Ni2MnSi in Pm-3m by LDA (remark: not the ground state; doubtful: it includes the strain energy of another functional's geometry) -> ΔEf -0.3 eV atom⁻¹
Nb2CN in Imma, +0.5% uniaxial strain parallel to [100] by GGA-PBE -> largest C–ligand distance in the first coordination shell 2.227 Å, mean transverse normal strain -0.140 %
B1 rubidium hydride by MACE-MPA-0 (machine-learned potential) -> incompressibility 17 GPa [lab value: bulk modulus 10 GPa (powder, high-pressure X-ray diffraction)]
Ti2Sr2As2OF2 in I4/mmm by r²SCAN -> lattice parameter a 4.042 Å, c-axis lattice parameter 19.54 Å, density 4.939 g/cc, average nearest-neighbour interatomic distance 2.373 Å [lab value: a = 4.049 Å]
GeSi2O6 in C222, at 9 GPa by GGA-PBEsol -> cell volume per atom 14 A^3/atom
InSc2YN4 in Pmm2, under biaxial strain of -1% in the (001) plane by WC -> harmonic mean of the directional hole effective masses 0.435 m0
Fe3PdPt3 in R3 by EAM (force field) -> incompressibility 225 GPa
WSnLi2O6 in P4/m, under 5 GPa by GGA-PBEsol -> volume change -3.097 %
CdZn5S6 in P3m1 by GGA-PBE -> harmonic mean of the directional hole effective masses 0.567 m0
HfNbPb2O6 in P4/mmm by optB86b-vdW (remark: doubtful: it includes the strain energy of another functional's geometry) -> ΔEf -2.4 eV atom⁻¹
Mg2Mn2SeTe3 in P3m1 by GGA-PBE (remark: not the ground state) -> ΔEf -0.5 eV atom⁻¹
Fe6PtAu in P4/mmm, -0.75% uniaxial strain along [110] by MACE-MPA-0 (machine-learned potential) -> cell volume per atom 13 A^3/atom
Ti3HfSi4 in Pmmm by GGA-PBEsol -> ΔEf -0.6 eV atom⁻¹
SnGeSi2O8 in Cmm2, -3% uniaxial strain along [100] by HSE06@PBE -> calculated band gap Eg 4.2 eV
TiZr3N2 in Pm by PET-MAD-S 1.6 (machine-learned potential) -> relative energy vs. Amm2 ordering -0.037 meV atom⁻¹
MoNb2Ta2C5 in Imm2 by GGA-PBE -> density of states within about 0.2 eV of the Fermi energy 0.429 states/eV per atom
Bi2Te3, sheet by PET-MAD-S 1.6 (machine-learned potential) -> mean 2D Young's modulus 42.06 N/m
Sb3Ga2PAs4 in R3m by PBE+D3(BJ) (remark: doubtful: the cells may differ in a second way, such as a distortion that only some of them made, so their differences needn't come from the stated change) -> density of states within about 0.2 eV of the Fermi energy 0.083 states/eV per atom
Mn2Sb (dimanganese antimonide) in P-62m by GGA-PBE -> calculated band gap Eg 0.0 eV
Ni3Co3Ru2 in P-4m2, at the lattice parameters of Fe2Co3Ni3 by GGA-PBEsol -> density of states within about 0.2 eV of the Fermi energy 1.501 states/eV per atom, spin polarization near the Fermi level -7.56 %, maximum spin magnetic moment on a single atom 1.004 μB
GeSn5O6 in Cm by WC (remark: doubtful: it includes the strain energy of another functional's geometry) -> ΔEf -1.3 eV atom⁻¹
Al5GaSb6 in P31m by PET-MAD-S 1.6 (machine-learned potential) -> stiffness matrix element C44 22.18 GPa, isotropic Poisson ratio (VRH) 0.271, empirically estimated Vickers hardness 4.195 GPa, longitudinal sound velocity vl (polycrystalline) 4.483 km s⁻¹, transverse elastic wave velocity in the polycrystal 2.514 km s⁻¹, elastic-constant Debye temperature TD 269.8 K
HfSrSb6 in Cm by GGA-PBE -> cell volume per atom 29 A^3/atom
Al3Zn2Ni5 in P4/mmm, ε_biax = +2% in the (100) plane, all other strains zero by LDA -> density of states within about 0.2 eV of the Fermi energy 0.493 states/eV per atom
GeSn7 in P-43m, -1.6% uniaxial strain parallel to [110] by optB88-vdW -> cell volume per atom 35 A^3/atom
PbK4I6 in Pbam, at the lattice parameters of Tl4PbI6 by HSE03 -> calculated band gap Eg 3.6 eV
cubic double perovskite Pb2ScSbO6, under biaxial strain of -1% in the (111) plane by GGA-PBE (remark: doubtful: the cells may differ in a second way, such as a distortion that only some of them made, so their differences needn't come from the stated change) -> cell volume per atom 14 A^3/atom
Nb4TiCN4 in C2/m, under uniaxial strain of +3% in the [100] direction, other dimensions fixed by LDA -> density of states within about 0.2 eV of the Fermi energy 0.430 states/eV per atom, E(ε) − E(0) 14.13 meV atom⁻¹, stress along the uniaxial loading direction (positive for tension) 14.09 GPa
Al4CdMgO8 in F-43m by GGA-PBEsol -> ΔEf -2.8 eV atom⁻¹
BiBaLi in P-6m2 by GGA-PBEsol -> cell volume per atom 33 A^3/atom
Sn3TaSe8, ultrathin sheet by GGA-PBEsol (remark: doubtful) -> density of states within about 0.2 eV of the Fermi energy 0.240 states/eV per atom
InCoO3 in R32, under 4 GPa by HSE -> calculated direct band gap 3.856 eV